First-principles data

According to LDA, Ge2 Sc2 Te5 (P-3m1) (under biaxial strain of -2.4% in the (0001) plane) has a calculated E_g of 0.38 eV.
At the PBE+U level, Al3 Au6 Eu2 (R-3c) shows an E_f of -0.66 eV atom⁻¹.
At the r²SCAN level, Al2 La1 O6 Y1 (P4/mmm) (at 4.5 GPa) shows a V/N of 10.2 Å³ per atom.
At the BLYP level, LiAg2Sn (Fm-3m) (on the lattice of LiPd2Sn) shows an elastic stiffness constant C44 of 42.67 GPa and a Poisson's ratio (Hill) of 0.407.
According to r²SCAN, beta-mercury(II) sulfide has a V/N of 26.2 Å³ per atom. Experimentally, it has a volume of 25.05 Å³/atom (diffraction).
According to PBE+D3(BJ), a two-dimensional (2D) nanosheet of ordered GaSe0.5S0.5 (remark: doubtful: it includes the strain energy of another functional's geometry) has an E_f of -0.57 eV atom⁻¹.
At the GGA-PBE level, rutile GeO2 (P42/mnm) (-3% biaxial strain in the (001) plane) shows a calculated smallest direct gap of 1.487 eV. Experimentally, unstrained GeO2 (rutile, P42/mnm) has a band gap of 4.68 eV.
At the HSE03 level, a two-dimensional (2D) nanosheet of F12 Mn1 Sb2 (uniaxially strained in-plane by +1.5%, normal to a shortest lattice vector) shows an E_vac − E_VBM of 9.91 eV.
According to GGA-PBE, Cu3 Sb4 V2 (P63/mmc) has a unit cell dimension a of 8.582 Å and a lattice constant c of 5.300 Å.
At the r²SCAN+rVV10 level, O5 Sb2 Sn2 (P-3m1) shows a V/N of 15.7 Å³ per atom.
At the GGA-PBEsol level, calcite-type gallium orthoborate (under biaxial strain of +1% in the (0001) plane) shows a strain along the (0001) plane normal of -0.779 %.
At the GGA-PBEsol level, ordered AlAs0.25P0.75 (P-43m) (ε_biax = +1.5% in the (111) plane, all other strains zero) shows a strain-induced change in total energy of 5.749 meV/atom and a mean in-plane normal stress in the tension-positive convention of 2.875 GPa.
At the GGA-PBEsol level, wurtzite carborundum (wurtzite-type initial configuration) shows a unit cell dimension a of 3.081 Å, a lattice constant c of 5.057 Å, a volumetric mass density of 3.202 g/cm³, a mean nearest-neighbor separation of 1.887 Å and a closest interatomic contact involving silicon of 1.887 Å. When it is measured, a = 3.081, c = 5.039 Å (α, wurtzite) and the density is 3.18 g/cm³ (α (2H), single crystal, whiskers).
According to GGA-PBE, ordered Ba0.5Sr0.5HfO3 (P4/mmm) (uniaxial strain ε = +1% along [110]) (remark: doubtful: the cells may differ in a second way, such as a distortion that only some of them made, so their differences needn't come from the stated change) has an electron effective mass of 0.50 m_0.
At the GGA-PBE level, TaMnB4 (Pmmm) shows a calculated E_g of 0.00 eV.
At the GGA-PBEsol level, Cd1 Hf1 Mo1 O6 (P312) shows an electron effective mass of 1.26 m_0.